Computed values

rhombohedral Ag3LiCs2F12 in R-3, rhombohedral by HSE06 hybrid DFT -> theoretical E_gap 3.62 eV
rhombohedral Ga2AgRhSc4 in R-3m, rhombohedral by r2SCAN meta-GGA -> theoretical E_gap 0.00 eV
cubic Pt3Zr3Sb4 in I-43d, cubic by r2SCAN meta-GGA -> theoretical E_gap 0.93 eV
monoclinic Zn2PtCa8 in Cm, monoclinic by r2SCAN meta-GGA -> theoretical E_gap 0.00 eV
orthorhombic SnLa2Se5 in Pbam, orthorhombic by HSE06 hybrid DFT -> theoretical E_gap 0.00 eV [experiment: SnLa2Se5 (phase not stated): optical gap 1.65 eV]
monoclinic Al4GeO8 in C2/m, monoclinic by GW (G₀W₀@r2SCAN) -> theoretical E_gap 7.28 eV
monoclinic Zn2MoO7Te in P2_1, monoclinic by GW (G₀W₀@r2SCAN) -> theoretical E_gap 5.78 eV
rhombohedral TlPtP2O8 in R-3, rhombohedral by r2SCAN meta-GGA -> theoretical E_gap 0.00 eV
triclinic C14H28N2O8 in P-1, triclinic by HSE06 hybrid DFT -> theoretical E_gap 6.54 eV
orthorhombic AuAg5Ba6 in Cmmm, orthorhombic by r2SCAN meta-GGA -> theoretical E_gap 0.00 eV
tetragonal ZnNi5Mn4 in P4/mmm, tetragonal by r2SCAN meta-GGA -> theoretical E_gap 0.00 eV
tetragonal CrTmO4 in I4_122, tetragonal by HSE06 hybrid DFT (remark: 4f levels left out) -> theoretical E_gap 1.93 eV
monoclinic CsUP2O8 in C2/m, monoclinic by HSE06 hybrid DFT -> theoretical E_gap 4.06 eV
PtB2S4O16 in P-1 by HSE06 hybrid DFT -> theoretical E_gap 4.48 eV
monoclinic C16H20BrN in P2_1, monoclinic by HSE06 hybrid DFT -> theoretical E_gap 4.47 eV
Zr6RuAl2 in P-62m by r2SCAN meta-GGA -> theoretical E_gap 0.00 eV
monoclinic CrSrF4 in C2/c, monoclinic by HSE06 hybrid DFT -> theoretical E_gap 4.41 eV
tetragonal VLaGe in P4/nmm, tetragonal by r2SCAN meta-GGA -> theoretical E_gap 0.00 eV
tetragonal In2Cd2PtIrLi2 in P-4m2, tetragonal by r2SCAN meta-GGA -> theoretical E_gap 0.00 eV
monoclinic PdBa6Se5 in C2/m, monoclinic by HSE06 hybrid DFT -> theoretical E_gap 2.12 eV
monoclinic CoSrKCl5 in C2/c, monoclinic by HSE06 hybrid DFT -> theoretical E_gap 4.76 eV
triclinic Fe2MgRbBr8 in P1, triclinic by HSE06 hybrid DFT -> theoretical E_gap 1.37 eV
Na3Ag4F8 in C2/m by HSE06 hybrid DFT -> theoretical E_gap 0.00 eV
monoclinic C8H4O4Sn in C2, monoclinic by HSE06 hybrid DFT -> theoretical E_gap 3.42 eV
monoclinic NbDyO4 by HSE06 hybrid DFT (remark: 4f levels left out) -> theoretical E_gap 5.24 eV [experiment: band gap 4.93 eV (monoclinic fergusonite, powder, UV-vis diffuse reflectance)]
tetragonal Ga2SrSi2 in I4/mmm, tetragonal by HSE06 hybrid DFT -> theoretical E_gap 0.00 eV
orthorhombic Pt3AgO6 in Cmmm, orthorhombic by HSE06 hybrid DFT -> theoretical E_gap 0.00 eV
rhombohedral BiPm3Tl4S8 in R-3m, rhombohedral by r2SCAN+rVV10 (remark: 4f levels left out) -> theoretical E_gap 1.32 eV
cubic Be3ZnSe4 in P-43m, cubic by HSE06 hybrid DFT -> theoretical E_gap 3.56 eV
monoclinic Pa2MnMgO8 in C2, monoclinic by HSE06 hybrid DFT -> theoretical E_gap 3.09 eV
BaCuBr4 in I-4m2 by r2SCAN+rVV10 -> theoretical E_gap 0.90 eV
monoclinic Ba6As2PTe in P2_1/c, monoclinic by r2SCAN+rVV10 -> theoretical E_gap 0.00 eV